First-principles data

When gold substituting for gallium in alpha-Ga$_2$O$_3$ (R-3c, rhombohedral) (with 6.25% gold) is calculated with r2SCAN meta-GGA, the net spin magnetization integrated over the cell is 2 Bohr magnetons and the maximum atom-resolved spin moment is 0.905 Bohr magnetons.

We ran r2SCAN meta-GGA on CuNiSi$_2$Zr (I-4m2, tetragonal) and found that its lattice parameter a is 3.740 Å and its unit cell dimension c is 9.912 Å.

When MoV$_8$(1 0 0) (I4/mmm, tetragonal) (film 13.4 angstroms in thickness) is calculated with DFT-LDA (remark: doubtful: it includes the strain energy of another functional's geometry), the surface energy per unit area is 2.95 J/m^2.

We ran PBEsol+SOC on CoK$_2$Pd$_2$S$_4$ (Fmmm, orthorhombic) and found that its density of electronic states g(E) within roughly 0.2 eV on either side of the Fermi level is 0.351 states/eV per atom, its maximum atom-resolved spin moment is 0.941 Bohr magnetons and its largest magnitude of the atomic orbital moment μ$_L$ is 0.136 Bohr magnetons.

We ran MACE-MPA-0 (machine-learned potential) on CoS$_4$Zr$_2$ (Cm, monoclinic) and found that its cell volume per atom is 19.3 Å³/atom.

When Ag$_6$CaSr$_2$(10-10) (P6/mmm, hexagonal) (film 21.2 angstroms in thickness) is calculated with PET-OMAD-S (machine-learned potential), the surface energy per unit area is 0.78 J/m^2.

When ordered Sc$_{0.75}$Al$_{0.25}$N (P2/m, monoclinic) is calculated with HISS, the theoretical largest gap near E$_F$ is 1.861 eV and the theoretical electronic gap between occupied and empty levels is 1.861 eV.

When arsenic substituting for germanium in beta-Ge$_2$Mo (sublattice concentration 1/18) is calculated with r2SCAN meta-GGA, the lattice parameter a is 3.319 Å, the unit cell dimension c is 8.216 Å, the mean dopant–neighbour distance over the 10 closest atoms is 2.729 Å and the relative change in volume per atom is 0.271 %.

When As substituting for Te in NiAs-type MgTe (P63/mmc) (1 in 24) is calculated with r²SCAN+rVV10, the theoretical largest gap near E$_F$ is 1.386 eV and the theoretical electronic gap between occupied and empty levels is 0.000 eV. In the lab, undoped MgTe (phase not stated) shows a band gap of 3.5 eV (approximate).

We ran MACE-MPA-0 (machine-learned potential) on Ag$_3$AuSb$_4$Sn$_4$ (P-43m, cubic) and found that its modulus of rigidity (Hill average) is 3.29 GPa, its E$_{Hill}$ is 9.68 GPa, its highest Γ-point phonon frequency of the simulation cell is 115.2 cm^-1, its energy of mixing ΔE$_{mix}$ (reference states: AgSnSb and AuSnSb, both in space group F-43m) is 1.521 meV per atom, its ν (Hill average) is 0.470 and its aggregate compressional wave velocity V$_P$ is 2.792 km s⁻¹.

When CuFrO$_2$(1 0 0) (Cmcm, orthorhombic) (film 8.2 angstroms in thickness) is calculated with r2SCAN meta-GGA, the IP is 3.74 eV.

When BaSeTe(1 0 0) (Imm2, orthorhombic) (film 8.7 angstroms in thickness) is calculated with r²SCAN+SOC, the theoretical band gap is 0.00 eV.

When Nb$_2$Ta$_2$Ti(1 1 0) (C2/m, monoclinic) (film 13.0 angstroms in thickness) is calculated with r2SCAN meta-GGA, the surface energy per unit area is 2.54 J/m^2.

We ran rVV10 on a neutral Hf interstitial in Hf2Sn2S3Se5 (P3m1) (36-atom cell, from the pure elements) and found that its E$_{form}$ is -2.77 eV.

We ran SevenNet-l3i5 (machine-learned potential) on HfNi2Ga (Fm-3m) and found that its formation energy from the elements is -0.58 eV atom⁻¹.

When In$_7$Sn$_5$ (Pmm2, orthorhombic) is calculated with SG4, the density of electronic states g(E) within roughly 0.4 eV on either side of the Fermi level is 0.466 states/eV per atom.

When tin substituting for gallium (site 2 of 3) in CuGa$_8$Mg$_2$ (Cmmm, orthorhombic) (sublattice concentration 1/24) is calculated with mBEEF (remark: doubtful: it includes the strain energy of another functional's geometry), the substitutional energy is 0.35 eV.

When bismuth substituting for lead in Cl$_6$CrCs$_2$Pb (I4/m, tetragonal) (sublattice concentration 1/4) is calculated with HSE06 hybrid DFT, the spin polarisation in the vicinity of the Fermi level is 94.85 %, the net spin magnetization integrated over the cell is 17 Bohr magnetons and the maximum atom-resolved spin moment is 3.736 Bohr magnetons.

When GaIrZn(10-10) (P-62m, hexagonal) (film 20.5 angstroms in thickness) is calculated with PET-OMAD-S (machine-learned potential), the surface energy per unit area is 1.54 J/m^2.

When B$_6$CrV$_2$ (P6/mmm, hexagonal) is calculated with SevenNet-0 (machine-learned potential), the bulk modulus B is 289 GPa.

We ran DFT (PBEsol) on a neutral missing nitrogen atom (site 2 of 2) in Ca$_3$CrN$_3$ (Cmcm, orthorhombic) (28-atom supercell, elemental reference states) and found that its E$_{form}$ is 3.64 eV.

When MoS$_5$Te$_3$W$_3$ (P1, triclinic) is calculated with LAK, the theoretical largest gap near E$_F$ is 0.851 eV and the theoretical electronic gap between occupied and empty levels is 0.851 eV.

When B19 VPt (Pmma) is calculated with r2SCAN meta-GGA, the cell volume per atom is 14.0 Å³/atom. In the lab, VPt (P4/mmm) shows a volume of 14.08 Å³/atom (diffraction).

We ran DFT-LDA on a neutral Se vacancy (4-fold site) in TlCuZrSe3 (Cmcm) (36-atom cell, from the pure elements) (remark: doubtful: it includes the strain energy of another functional's geometry) and found that its E$_{form}$ is 3.01 eV.

When CrO$_4$Pd(1 0 0) (I4$_1$md, tetragonal) (film 9.5 angstroms in thickness) is calculated with DFT (PBEsol), the surface energy per unit area is 0.52 J/m^2.

We ran PET-OMat-S (machine-learned potential) on AgBaMg$_2$Si (I4mm, tetragonal) and found that its modulus of rigidity (Hill average) is 21.86 GPa, its E$_{Hill}$ is 55.42 GPa, its elastic tensor component C$_{11}$ is 73.27 GPa, its elastic tensor component C$_{12}$ is 17.52 GPa, its elastic tensor component C$_{13}$ is 29.63 GPa and its elastic tensor component C$_{33}$ is 57.58 GPa.

We ran optB88-vdW on a neutral Ge-on-Pd antisite in NbPdGe (P-62m) (27-atom cell) and found that its density of electronic states g(E) within roughly 0.4 eV on either side of the Fermi level is 0.658 states/eV per atom.

When Ag$_2$La$_4$O (I4/mmm, tetragonal) is calculated with r²SCAN+D4, the theoretical band gap is 0.00 eV.

We ran HSE06 hybrid DFT on the (100) surface of IrRhCo2 (I-4m2) (7.2 Å film) (remark: doubtful: it includes the strain energy of another functional's geometry) and found that its surface energy per unit area is 1.85 J/m^2.

We ran N12 on the (100) surface of Ta5Co (C2/m) (14.4 Å film) and found that its work function is 3.76 eV.

When S$_2$W (Pmn2$_1$, orthorhombic) is calculated with vdW-DF2, the density of electronic states g(E) within roughly 0.4 eV on either side of the Fermi level is 0.295 states/eV per atom.

We ran HSE06 hybrid DFT on a neutral missing silver atom in AgC$_2$N$_2$H$_4$S (P-1, triclinic) (supercell of 60 atoms) and found that its theoretical largest gap near E$_F$ is 4.311 eV and its theoretical electronic gap between occupied and empty levels is 0.000 eV.